Volume, by material and method

KAu2 Laves phase (P63/mmc)
- lab: 22.34 Å³/atom (diffraction)
- calculated, DFT-LDA: 21.16 Å³/atom

GdAuIn (P-62m)
- lab: 22.71 Å³/atom (diffraction)
- lab: 22.68 Å³/atom (diffraction)
- lab: 22.73 Å³/atom (diffraction)
- calculated, PET-OMat-S (machine-learned potential): 23.97 Å³/atom
- calculated, r2SCAN meta-GGA: 23.28 Å³/atom
- calculated, CHGNet 0.3.0 (machine-learned potential): 23.93 Å³/atom
- calculated, DFT (PBE): 23.82 Å³/atom

ZrRh (Pnma)
- lab: 19.66 Å³/atom (diffraction)
- calculated, DFT (PBEsol): 17.65 Å³/atom
- calculated, DFT-LDA: 17.32 Å³/atom
- calculated, r2SCAN+SOC: 18.09 Å³/atom
- calculated, HSE12s: 17.81 Å³/atom
- calculated, r2SCAN meta-GGA: 18.09 Å³/atom
- calculated, PET-OMat-S (machine-learned potential): 18.34 Å³/atom
- calculated, HSE06 hybrid DFT: 17.89 Å³/atom
- calculated, rMS-RPBEl: 18.11 Å³/atom

Tl4Si5O12 (C2/c)
- lab: 16.57 Å³/atom (293 K, diffraction)
- calculated, PBE0: 17.39 Å³/atom
- calculated, r2SCAN meta-GGA: 16.88 Å³/atom

C4H9NO2 (C2/c)
- lab: 8.46 Å³/atom (150 K, diffraction)
- lab: 8.67 Å³/atom (100 K, diffraction)
- calculated, r2SCAN+rVV10: 8.04 Å³/atom

C2H5N9O (P21/c)
- lab: 9.88 Å³/atom (200 K, diffraction)
- calculated, r2SCAN+rVV10: 9.34 Å³/atom

NaSb3F10 (P63)
- lab: 16.14 Å³/atom (diffraction)
- calculated, rev-vdW-DF2: 15.97 Å³/atom
- calculated, r2SCAN meta-GGA: 15.99 Å³/atom

Ag2Pt(NH3)4(C2O4)2 (P21/c)
- lab: 10.39 Å³/atom (120 K, diffraction)
- calculated, HSE06+D3: 10.62 Å³/atom
- calculated, r2SCAN+D3(BJ): 9.969 Å³/atom
- calculated, rVV10: 10.31 Å³/atom
- calculated, r2SCAN+rVV10: 9.82 Å³/atom

Rb3Bi5Cu2S10 (Pnnm)
- lab: 26.41 Å³/atom (diffraction)
- calculated, r2SCAN+rVV10: 26.1 Å³/atom

CsC2NS2O4F6 (C2/c)
- lab: 16.60 Å³/atom (diffraction)
- calculated, HSE06+D3: 16.55 Å³/atom

Tl2Mo9S11 (R-3)
- lab: 20.09 Å³/atom (diffraction)
- calculated, r2SCAN meta-GGA: 20.56 Å³/atom

Rb4ThMo4O16 (C2/c)
- lab: 17.84 Å³/atom (293 K, diffraction)
- calculated, r2SCAN meta-GGA: 17.92 Å³/atom

pyrite-type MnTe2 (Pa-3)
- lab: 27.89 Å³/atom (diffraction)
- calculated, optB86b-vdW: 23.24 Å³/atom
- calculated, r2SCAN meta-GGA: 28 Å³/atom
- calculated, DFT (PBE): 24.11 Å³/atom
- calculated, RPBE: 28.22 Å³/atom
- calculated, DFT-LDA: 20.55 Å³/atom
- calculated, DFT (PBEsol): 21.5 Å³/atom
- calculated, HSE06 hybrid DFT: 28.42 Å³/atom
- calculated, PBE0: 28.46 Å³/atom

defect chalcopyrite Hg2GeSe4 (I-4)
- lab: 25.87 Å³/atom (150 K, diffraction)
- lab: 25.93 Å³/atom (diffraction)
- calculated, HSE06 hybrid DFT: 27.4 Å³/atom
- calculated, DFT (PBE): 28.21 Å³/atom

MgSiO3 (R-3)
- lab: 8.75 Å³/atom (diffraction)
- calculated, a learned potential, on a structure that the potential relaxed and DFT didn't, by a learned potential, on a structure that it relaxed and DFT didn't: 8.64 Å³/atom

Rb2BeF4 (Pnma)
- lab: 16.21 Å³/atom (diffraction)
- calculated, PBE0: 16.92 Å³/atom
- calculated, r2SCAN+rVV10: 15.89 Å³/atom
- calculated, r2SCAN meta-GGA: 16.27 Å³/atom